Simulation summary

defect chalcopyrite Ga2CdTe4 was studied in DFT-PBEsol, where its elastic modulus C33 equals 47.37 GPa, its elastic modulus C44 equals 25.33 GPa, its isotropic Poisson ratio (VRH) equals 0.260, its longitudinal sound speed in the polycrystalline material equals 3.059 km/s, its speed of sound (shear waves, polycrystal) equals 1.742 km/s and its elastic Debye temperature θ_D equals 182.7 K.

Within vdW-DF-cx, NbTiC (P3m1) is found to have a volume of 13.3 A^3/atom.

β-cristobalite SiO2 (I-42d) was studied in DFT (LDA), where its electron band mass equals 0.55 m₀. Measurements on SiO2 (amorphous) find an electron mass of 0.5 m_e (film, tunnelling effective mass, thermally grown thin oxide, Fowler-Nordheim tunnelling).

Within DFT-PBEsol, PbAs2O6 (P-31m) is found to have a hole effective mass (harmonic mean over directions) of 0.611 m₀.

Within DFT-PBEsol, Cd2SrAs2 (P-3m1) is found to have a volume of 25.1 A^3/atom.

O3-CoNaO2 (P = 5 GPa) was studied in DFT-PBEsol, where its ΔV/V equals -3.053 %.

Within MS2, MoAs (I41md) is found to have a DOS within ~0.2 eV of E_F of 0.643 states/eV per atom and a Fermi velocity averaged over the Fermi surface of 3.675 10⁵ m/s.

Within DFT (LDA), C (R-3m) (under biaxial strain of -4.5% in the (0001) plane) is found to have an E_strained − E_unstrained of 159.6 meV per atom and a ⟨σ_∥⟩ (tension positive) of -71.63 GPa.

B1 ScS (uniaxial strain ∥ [001]: +1.6%) was studied in DFT-r2SCAN, where its phonon-limited resistivity along the c axis at 300 K equals 48.29 micro-ohm cm, its electron-phonon coupling strength λ equals 1.075 and its average distance an electron travels between collisions at 300 K equals 2.253 nm. In the lab, unstrained ScS (Fm-3m) shows a resistivity of 20 μΩ cm (300 K). In the lab, unstrained ScS (rocksalt, Fm-3m) shows an electron–phonon coupling constant of 0.61 (ceramic, by McMillan's formula, specific heat with McMillan formula).

ScMg (R-3m) was studied in rev-vdW-DF2, where its DOS within ~0.4 eV of E_F equals 1.096 states/eV per atom.

KLaO2 (R-3m) was studied in WC, where its volume equals 18.2 A^3/atom. Measurements on it find a volume of 18.49 Å³/atom (diffraction).

Within DFT-r2SCAN, B2 AlCo (+2% uniaxial deformation along [001], cell otherwise fixed) is found to have a ρ_0λ along c of 16.95 10⁻¹⁶ Ω m², an E_strained − E_unstrained of 4.654 meV per atom and a σ_uniaxial (tensile > 0) of 6.110 GPa.